Calculated properties

| compound | space group | case | functional | remark | result | observed |
|---|---|---|---|---|---|---|
| Bi2InN3 | No. 164 | - | DFT-PBEsol | - | heat of formation 0.55 eV atom⁻¹ | - |
| Hf3N8Zr3 | No. 44 | - | PET-MAD-S 1.6 (machine-learned potential) | - | heat of formation -1.89 eV atom⁻¹ | - |
| CdZnSn2O6 | R3 | - | DFT-PBEsol | - | bulk elastic modulus 148 GPa | - |
| TiSiO4 | Cmmm | - | B3LYP | - | calculated minimum direct band gap 2.990 eV | - |
| BaS2 | No. 15 | (001) in-plane biaxial strain of +3% | HSE06@PBE | - | calculated band-gap energy 2.73 eV | BaS2 (C2/c): band gap 2.72 eV (nanostructure, diffuse reflectance) |
| Ge3HfO8 | No. 111 | - | PW91 | - | calculated minimum direct band gap 1.993 eV | - |
| Co7LaO12 | No. 204 | - | DFT-r2SCAN | - | largest single-site spin moment (m_max) 1.890 μ_B | - |
| fluorite-type CoSi2 | - | (001) in-plane biaxial strain of +0.8% | MACE-MPA-0 (machine-learned potential) | - | energy relative to the unstrained structure 0.864 meV per atom; avg. in-plane stress (+ = tension) 1.333 GPa | - |
| CdSnTe2 | No. 12 | constrained to the SnGeTe2 lattice | MACE-MPA-0 (machine-learned potential) | - | frequency of the lowest Γ-point optical mode (negative values denote imaginary frequencies) 45.82 cm-1 | - |
| HgPbSe2 | - | freestanding sheet, under an in-plane biaxial strain of -0.75% | DFT-r2SCAN | - | frequency of the lowest Γ-point optical mode (negative values denote imaginary frequencies) 11.29 cm-1 | - |
| CoVN2 | R-3m | - | MACE-MPA-0 (machine-learned potential) | - | C44 59.36 GPa; ν (Hill average) 0.404; vL (polycrystal) 5.984 km s⁻¹; transverse wave speed cT in a polycrystalline solid 2.399 km s⁻¹; θD^el 400.4 K | - |
| Sn2Te5Zn3 | No. 12 | - | PET-MAD-S 1.6 (machine-learned potential) | without LO-TO splitting | highest Γ-point phonon frequency 151 cm-1 | - |